| Compound | Symmetry | System | Method | Result | experimental value |
|---|---|---|---|---|---|
| orthorhombic GaTiSbO6 | Pbcn, #60 | - | r2SCAN+rVV10 | calculated bandgap energy 2.85 eV | - |
| NiPd4 | P-3m1 | (0001) surface | DFT-r2SCAN | WF 5.34 eV | - |
| tetragonal AgAlS2 | P-4m2, #115 | - | DFT-r2SCAN | volume per atom 21.2 Å³/atom | AgAlS2 (P3m1): volume 18.14 Å³/atom (diffraction) |
| Ru9Be3O4 | P3m1 | - | DFT-r2SCAN | shear elastic modulus 179.9 GPa; Young's modulus 447 GPa | - |